rhombohedral Li₂TaSbO₆ [R3], at 6 GPa by GGA-PBE -> theoretical band gap 3.2 eV
monoclinic ordered Al₀.₂₅Ga₀.₇₅N [Cm], +4.5% shear strain between [001] and [010] by PBE0@PBE -> theoretical band gap 4.4 eV; vs observed: Al0.25Ga0.75N (alloy, P63mc): band gap = 3.95 eV (film, 106 nm, 300 K, spectroscopic ellipsometry)
Au3Ag3Sn2 [Pmm2] by GGA-PBE (remark: doubtful: it includes the strain energy of another functional's geometry) -> formation energy 0.0 eV per atom
tetragonal PbTiO₃ by GGA-PBE -> shear modulus (Hill average) 38.33 GPa, Young's modulus (Hill average) 95.86 GPa, elastic constant C11 174.8 GPa, elastic constant C12 80.79 GPa, elastic constant C13 47.23 GPa; vs observed: Young's modulus = 81 GPa (298 K), C11 = 235 GPa (perovskite, 300 K, Brillouin scattering), C12 = 101 GPa (Brillouin scattering), C13 = 70 GPa (tetragonal)
ZnAl₂O₄ spinel [Fd3̄m], +3% biaxial strain in the (001) plane by GGA-PBE -> energy relative to the unstrained cell 13.32 meV/atom, mean in-plane stress, positive in tension 7.261 GPa
NiZnSn2 [P-3m1] by TPSS (remark: doubtful: it includes the strain energy of another functional's geometry) -> formation energy -0.2 eV per atom
PdNi [P-6m2], -0.75% biaxial strain in the (10-10) plane by MEAM (force field) -> volume 13 Å³ per atom
trigonal HfSSe [P3m1] by HSEsol -> theoretical band gap 1.2 eV
monoclinic W₂Mo₂Se₇Te [Cm] by LDA (remark: doubtful: it includes the strain energy of another functional's geometry) -> formation energy -0.6 eV per atom
NiAl [P213], on the lattice of PtAl by GGA-PBE -> lowest optical phonon at the zone centre (negative if imaginary) 107.5 cm⁻¹
tetragonal KLiSnN₂ [P4̄m2], +1% biaxial strain in the (100) plane by PET-OMat-S (machine-learned potential) -> volume 18 Å³ per atom
rocksalt AgBr, at 3 GPa by GW (G0W0@PBE) -> theoretical smallest direct gap 3.915 eV; vs observed: AgBr (phase not stated) at ambient pressure: smallest direct gap = 4.44 eV (4.2 K, exciton peak plus binding energy, optical absorption)
θ-TaN [P-6m2], at 6 GPa by GGA-PBEsol -> lattice constant a 2.910 Å, lattice constant c 2.860 Å, density 15.44 g/cm³, mean distance to the nearest neighbour 2.206 Å, shortest distance from Ta to its first shell of neighbours 2.206 Å, longest distance from Ta to its first shell of neighbours 2.206 Å; vs observed: TaN (P-6m2) at ambient pressure: a = 2.94, c = 2.89 Å (single crystal, single-crystal XRD); TaN (hexagonal) at ambient pressure: density = 13.7 g/cm³ (298 K)
Pb2CdCl6 [P3m1] by rev-vdW-DF2 (remark: doubtful) -> lattice constant c 17.33 Å
orthorhombic ordered Hf₀.₂₅Zr₀.₇₅S₂ [Pmm2] by revPBE -> hole mass (harmonic mean over directions) 0.406 m_e
rutile-type NiF₂, -0.8% biaxial strain in the (001) plane by HSE06 -> theoretical band gap 6.0 eV; vs observed: unstrained NiF2 (P42/mnm): band gap = 9.0 eV
monoclinic Hf₂ZrTiSi₄ [Pm] by r²SCAN -> formation energy -0.9 eV per atom
monoclinic Nb₂Ti₂Se₅Te₃ [Pm] by r²SCAN+D3(BJ) -> mean distance from the Ti site to its 6 nearest neighbours 2.663 Å
InBr [Cmcm] by GW (G0W0@PBE) -> theoretical smallest direct gap 1.693 eV; vs observed: smallest direct gap = 2.33 eV (2 K, polarised reflection)
tetragonal Sr₂MgWO₆, +1.6% uniaxial strain along [001] by GGA-PBE -> volume 13 Å³ per atom
trigonal Mg₄Ta₂S₉ [P3̄c1] by GGA-PBEsol -> density 4.209 g/cm³, mean distance to the nearest neighbour 2.429 Å, lattice constant a 6.290 Å, lattice constant c 17.22 Å, mean distance from the S site to its 4 nearest neighbours 2.531 Å
Fe2CoCu [Cmmm] by GGA-PBE -> density of states within about 0.2 eV of the Fermi level 0.797 states/eV per atom, mean Fermi velocity 3.109 10⁵ m/s, spin polarisation near the Fermi level -50.97 %, largest spin moment on one atom 2.581 μB
orthorhombic ordered Sn₀.₁Ge₀.₉ [Imm2] by GFN1-xTB (tight binding) -> transverse speed of sound in a polycrystal 2.477 km/s, elastic Debye temperature 281.9 K
tetragonal Cs₂Cu₂TiSe₄ [P4₂/mcm], at 1 GPa by GGA-PBEsol (remark: doubtful) -> hole mass (harmonic mean over directions) 1.657 m_e
orthorhombic Sr₂ZrTiO₆ [Amm2] by GGA-PBE -> theoretical band gap 2.4 eV
orthorhombic Zr₃GeO₈ [Immm] by GGA-PBE -> volume 12 Å³ per atom; vs observed: Zr3GeO8 (I-42m): volume = 10.91 Å³/atom (diffraction)
tetragonal FeIr₂Ni₄Ge [P4/mmm], -0.5% biaxial strain in the (100) plane by GGA-PBE -> magnetic moment 0.7 μB per atom
antiperovskite Sc₃BPb by GGA-PBEsol -> longitudinal speed of sound in a polycrystal 5.510 km/s, transverse speed of sound in a polycrystal 3.461 km/s, elastic Debye temperature 418.9 K
cubic Gd₃AlC [Pm3̄m], +1% biaxial strain in the (001) plane by CHGNet 0.3.0 (machine-learned potential) -> energy relative to the unstrained cell 1.698 meV/atom, mean in-plane stress, positive in tension 1.055 GPa
trigonal Ga₃AlN₃P [P3m1] by GGA-PBE -> density of states within about 0.2 eV of the Fermi level 0.059 states/eV per atom
rhombohedral Sc₂CuO₄ [R3m] by GGA-PBEsol -> volume 12 Å³ per atom
tetragonal AuAg₂AsS₄ [P4̄2m] by GGA-PBEsol -> volume 22 Å³ per atom